DFT results

- ZnCuSb (Cmcm, no. 63): optPBE-vdW (remark: doubtful) density of states N(E) averaged over approximately E_F ± 0.2 eV 0.311 states/eV per atom
- Ba2OTe (P4/nmm): PBEsol (remark: doubtful: two programs disagree under PBEsol) enthalpy of formation -2.2 eV per atom
- ReTaS3Te (P3m1, no. 156): r2SCAN+D3(BJ) (remark: doubtful) Voigt–Reuss–Hill shear modulus 21.40 GPa, E_VRH 56.15 GPa, C11 140.2 GPa, C12 92.19 GPa, C13 7.28 GPa, C33 52.09 GPa
- Sr3SnSe4 (Pm-3m): PBE0 (remark: doubtful: it includes the strain energy of another functional's geometry) enthalpy of mixing ΔH_mix from the Fm-3m end members SnSe and SrSe 41.84 meV atom⁻¹
- WVP2 (Imm2, no. 44): PBEsol cell volume per atom 14 A^3/atom
- Sr2ThLi2S5 (C2/m): PBEsol Voigt–Reuss–Hill shear modulus 29.08 GPa, E_VRH 73.38 GPa, VRH Poisson's ratio 0.262, longitudinal wave velocity of the polycrystalline aggregate 4.578 km/s, polycrystalline shear wave velocity 2.601 km/s
- AlGa3N4 (I-42m): PBEsol total (electronic + ionic) dielectric constant 10
- PtSSe (C2/m), +2.4% biaxial strain in the (100) plane, other dimensions held: HSE06+D3(BJ) (remark: without LO-TO splitting) highest-frequency Γ mode without LO–TO splitting 347 1/cm
- As2O3 (P31c, no. 159): PBEsol lowest optical phonon frequency at Γ (imaginary shown as negative) 53.89 1/cm, direction-averaged optical dielectric constant 4.523, mean long-wavelength refractive index 2.127, birefringence n_∥ − n_⊥ relative to the optic axis 0.311 [experimental value: As2O3 (claudetite, P21/c): size of the birefringence 0.14 (greatest minus least index); As2O3 (phase not stated): refractive index 1.755 (at 589 nm, 3-coordinate polymorph)]
- SnZrHfTe6 (P3m1, no. 156): LDA cell volume per atom 28 A^3/atom
- CuNi4Sc (F-43m, no. 216), under 2 GPa pressure: HISS calculated electronic band gap 0.0 eV
- Al2ScCNO (R-3m, no. 166), -1.5% [11-20] uniaxial strain: r2SCAN mean strain normal to the load axis 0.346 %
- PbSe (I4/mmm, no. 139): rVV10 enthalpy of formation -0.6 eV per atom [experimental value: PbSe (cubic, Fm-3m): formation enthalpy -103 kJ/mol]
- Al4Ga2N3As3 (Cm, no. 8), +1.6% [100] uniaxial strain: PBEsol longest N bond length in the first coordination shell 2.111 Å, mean strain normal to the load axis -0.451 %
- AlNaTe2 (C2, no. 5): mTASK average electron effective mass 1.09 mₑ
- ZnAl2Se4 (I-42m), -2% biaxial strain in the (110) plane: HISS calculated electronic band gap 3.3 eV [experimental value: unstrained ZnAl2Se4 (I-4): band gap 3.52 eV (13 K, optical energy gap)]
- Pd2V3 (I4/mmm, no. 139), at the lattice parameters of V3Au2: HSE06 (remark: without LO-TO splitting) highest-frequency Γ mode without LO–TO splitting 314 1/cm
- InLaTe2 (R3m, no. 160), -2% [11-20] uniaxial strain: LDA strain energy E_s 1.286 meV atom⁻¹, axial stress under uniaxial loading (tensile positive) -0.587 GPa
- Co3Ge2 (R-3m, no. 166): r2SCAN+rVV10 cell volume per atom 13 A^3/atom
- CaSr2O2ClBr (I4mm, no. 107): r2SCAN (remark: doubtful) hole effective mass m_h* harmonically averaged over directions 1.033 mₑ
- Mg3CaSe4 (Cm, no. 8): LDA calculated electronic band gap 2.3 eV
- Sn3Si5GeC3 (Cm, no. 8): HSE06 cell volume per atom 18 A^3/atom
- ZnGa6La (P4/mmm, no. 123): HSE06 lowest optical phonon frequency at Γ (imaginary shown as negative) 44.02 1/cm
- ordered Ti0.5Hf0.5S2 (P-6m2, no. 187): HSE06+D3(BJ) cell volume per atom 20 A^3/atom
- W2VN3 (Cm, no. 8), at the lattice parameters of TaW2N3: PBEsol bulk resistivity at room temperature 24 micro-ohm cm
- MoAl2 (Pmmn), on the lattice of TiAl2: r2SCAN+rVV10 calculated electronic band gap 0.0 eV [experimental value: unstrained MoAl2 (phase not stated): band gap 0 eV (metallic, no gap)]
- NaCuS (P63/mmc): PET-OMat-S (machine-learned potential) (remark: without LO-TO splitting) highest-frequency Γ mode without LO–TO splitting 258 1/cm
- C5P4 (R3c, no. 161): r2SCAN+D3(BJ) lattice parameter along the a axis 9.955 Å, c 13.58 Å, ρ_calc 1.573 g/cm³, ⟨d_NN⟩ 1.509 Å, minimum first-shell coordination distance d_min of P 1.544 Å, longest P bond length in the first coordination shell 1.544 Å
- NbKF6 (Fm-3m, no. 225): HSE06 calculated electronic band gap 7.8 eV
- GaAg2CaGe (I4mm, no. 107): r2SCAN bulk modulus B 71 GPa
- SnIn4S3 (I4/mmm, no. 139), at the lattice parameters of In4GeS3: r2SCAN density of states N(E) averaged over approximately E_F ± 0.2 eV 0.241 states/eV per atom
- hexagonal VB2: PBEsol density of states N(E) averaged over approximately E_F ± 0.2 eV 0.396 states/eV per atom, average electron speed at the Fermi level 5.007 10⁵ m/s